Simulation summary

| Formula | Symmetry | System | Theory | Calculated band-gap energy [eV] | measured |
|---|---|---|---|---|---|
| AlRhH6 | No. 166 | - | hybrid DFT (HSE06) | 0.0 | - |
| NbRu2Fe | P4/mmm | - | rVV10 | 0.0 | - |
| Li4NCl | No. 166 | under biaxial strain of +1.5% in the (10-10) plane | PBE0@PBE | 3.5 | - |
| MgNi2Te3 | P6322 | -0.8% biaxial strain in the (0001) plane | HISS | 0.0 | - |
| rhombohedral perovskite potassium niobium oxide | - | (10-10)-plane biaxial strain: +2%, cell clamped out of plane | GW (G0W0 from LDA) | 3.9 | - |
| silver tetrathiophosphate (Ag3PS4) | No. 31 | ε = -3.6% along [010], all other strain components zero | mTASK | 2.7 | unstrained Ag3PS4 (Pmn21): optical gap 2.43 eV (at room temperature, by diffuse reflectance) |
| Ta4Os2NiPdSn4 | No. 82 | - | r2SCAN0+SOC | 1.5 | - |
| Na3Mn2BiO6 | C2/m | - | r2SCAN-L | 1.3 | - |
| scheelite-type scandium vanadate | - | uniaxial strain ε = -1.6% along [110] | hybrid DFT (HSE06) | 3.9 | unstrained ScVO4 (I41/amd): optical gap 3.49 eV (77 K, lowest band of the luminescence excitation spectrum) |
| Li2CuAsS4 | Pc | - | hybrid DFT (HSE06) | 2.4 | - |
| CaBi2O6 | No. 162 | - | MN15 | 4.4 | - |
| LiCaLuF6 | P3 | +1.6% uniaxial strain along [1-100], other dimensions held | PBEsol+D3(BJ) | 7.5 | - |